Simulation summary

At the HSE06+BSE level, C5N4 (space group R3c, No. 161) (+3% (11-20) biaxial strain) shows an Eb (lowest direct exciton) of 3.477 eV, a first bright exciton energy EX of 5.399 eV, an onset of the high-absorption region (α ≥ 10/μm) of 5.283 eV, a R at 589 nm of 5.804 % and a refractive index at 589 nm of 1.635.
According to HSE06, Zr3Zn4Si2 (space group P-62m) has a near-Fermi-level density of states (DOS, window half-width ≈ 0.2 eV) of 0.512 states/eV per atom, a VRH shear modulus G of 46.32 GPa, a VRH-averaged elastic modulus E of 123.4 GPa, a second-order elastic constant C11 of 147.8 GPa, a second-order elastic constant C12 of 97.63 GPa and a second-order elastic constant C13 of 111.7 GPa.
At the r2SCAN level, Pt4CoCuAl6 (space group I4/mmm, No. 139) (-0.5% (001) biaxial strain) shows a lattice strain perpendicular to the (001) planes of 0.777 %.
According to PET-OMat-S (machine-learned potential), Ta2Ni5Pd5 (space group Pmmm, No. 47) has a bulk modulus B of 188 GPa.
At the PBEsol+SOC level, FeCuGa2 (space group P4/mmm, No. 123) shows a total magnetic moment per atom of 0.39 μB/atom.
According to PBEsol, chalcopyrite AgAlS2 (space group I-42d) (+3% shear strain between [110] and [001]) has a calculated smallest valence-to-conduction band gap at the same k-point of 1.823 eV. When unstrained AgAlS2 (chalcopyrite, I-42d) is measured, the band gap is 3.13 eV.
At the GFN1-xTB (tight binding) level, Cu4CdHgCl8 (space group Amm2, No. 38) (remark: without LO-TO splitting) shows a maximum zone-center phonon frequency (no LO-TO splitting) of 259 cm⁻¹.
According to r2SCAN, CsKNa2Te2 (space group P4mm) has a lattice parameter a of 5.211 Å, a length of lattice vector c of 8.442 Å, a crystallographic density Dx of 3.428 g cm⁻³ and a mean distance to the closest neighbouring atom of 3.356 Å.
At the mTASK level, ScIn2BN4 (space group R3m) shows a hole effective mass mh* harmonically averaged over directions of 0.500 mₑ.
According to r2SCAN, Ba2Sr2Se3Te (space group I4/mmm, No. 139) (at 2 GPa) has an electron effective mass m* of 0.38 mₑ.
At the r2SCAN level, Hf3Sc3CoSb2 (space group P-62m, No. 189) shows a crystallographic density Dx of 8.442 g cm⁻³, a mean distance to the closest neighbouring atom of 2.817 Å, a lattice parameter a of 7.706 Å, a length of lattice vector c of 3.721 Å and an avg. NN distance at the Sc site (13 neighbors) of 3.257 Å.
According to MS-PBEl, FeNiSn (space group F-43m, No. 216) has an E_f of -0.02 eV atom⁻¹.
According to rev-vdW-DF2, CdTe (space group Pnma, No. 62) (using the HgTe cell parameters) has a bulk modulus B of 21 GPa. As measured, unstrained CdTe (cubic ZnS type, F-43m) has a bulk modulus of 42 GPa (mean cation polyhedral modulus, equals crystal's by symmetry).
At the mBEEF level, MgCdC2N4 (space group R-3m, No. 166) shows a hole effective mass mh* harmonically averaged over directions of 1.292 mₑ.
At the r²SCAN+rVV10 level, cubic perovskite CsCdF3 (space group Pm-3m, No. 221) shows an electron effective mass m* of 0.42 mₑ.
According to HSE06, Zr2Pd2Sn (space group P4/mbm, No. 127) has a near-Fermi-level density of states (DOS, window half-width ≈ 0.2 eV) of 0.379 states/eV per atom.
At the MACE-MPA-0 (machine-learned potential) level, In2B6N5P3 (space group P3m1, No. 156) shows a second-order elastic constant C44 of 50.25 GPa, a Poisson's ratio from the Hill-averaged bulk and shear moduli of 0.414, a longitudinal sound speed in the polycrystalline material of 7.415 km/s, a transverse acoustic velocity vT in polycrystalline form of 2.839 km/s and a Debye temperature derived from elastic moduli of 440.6 K.
According to r2SCAN, H6InGaN2F6 (space group Cm, No. 8) has a lattice parameter a of 9.738 Å, a unit-cell edge length b of 5.692 Å, a length of lattice vector c of 5.700 Å, a crystallographic density Dx of 3.496 g cm⁻³, a mean distance to the closest neighbouring atom of 1.471 Å and a conventional unit cell angle β of 90.68 degrees.
According to HISS, HfZr2VN4 (space group C2, No. 5) (spin-paired calculation) has an atomic volume of 11.1 Å³/atom.
According to r²SCAN+rVV10, TiReSe4 (space group P2/m, No. 10) has an atomic volume of 20.8 Å³/atom.
At the r2SCAN level, LaFe2Ga (space group P6_3/mmc, No. 194) (remark: doubtful: two programs disagree under PBEsol) shows a mean distance to the closest neighbouring atom of 2.578 Å, a lattice parameter a of 4.276 Å, a length of lattice vector c of 10.02 Å and an avg. NN distance at the Ga site (6 neighbors) of 2.491 Å.
According to HSE06, Mg5HgS4Se2 (space group P3m1, No. 156) (-3% (11-20) biaxial strain) has an atomic volume of 23.7 Å³/atom.
According to LDA, Ge6SSeTe4 (space group P-3m1, No. 164) (remark: doubtful) has a hole effective mass mh* harmonically averaged over directions of 0.029 mₑ.
At the rev-vdW-DF2 level, Ge6NbTe8 (space group R-3, No. 148) shows a near-Fermi-level density of states (DOS, window half-width ≈ 0.4 eV) of 0.489 states/eV per atom.
According to r2SCAN, NaGaS2 (space group I-42d) has a calculated energy band gap of 3.28 eV.
At the MACE-MPA-0 (machine-learned potential) level, SrPbSi (space group Pnma, No. 62) shows an atomic volume of 28.7 Å³/atom.
At the r2SCAN level, cubic TiS2 shows an atomic volume of 19.7 Å³/atom. As measured, TiS2 (C2/m) has a volume of 39.12 Å³/atom (diffraction).
At the PBEsol level, Ga5Al2Sb7 (space group I-4m2, No. 119) (+2.4% [001] uniaxial strain) (remark: doubtful: the gap is so narrow that the bands may be inverted) shows a hole effective mass mh* harmonically averaged over directions of 0.046 mₑ.
According to r2SCAN, delafossite CuInO2 (space group R-3m, No. 166) (remark: without LO-TO splitting) has a maximum zone-center phonon frequency (no LO-TO splitting) of 669 cm⁻¹. When it is measured, the highest zone-centre phonon is 678 cm⁻¹ (3-layer polytype, powder, Raman).
According to r2SCAN, Sc5Ag4In (space group P4/mmm, No. 123) (+0.75% (001) biaxial strain) has a calculated energy band gap of 0.00 eV.
At the GLLB-SC level, SrCaSnPbTe4 (space group P2/m, No. 10) (+3% [010] uniaxial strain, lateral dimensions fixed) shows a hole effective mass mh* harmonically averaged over directions of 0.397 mₑ.
According to TM, a two-dimensional structure of AmOBr (isotropic in-plane strain of +0.75%) has a maximum site-projected spin moment of 5.980 Bohr magnetons.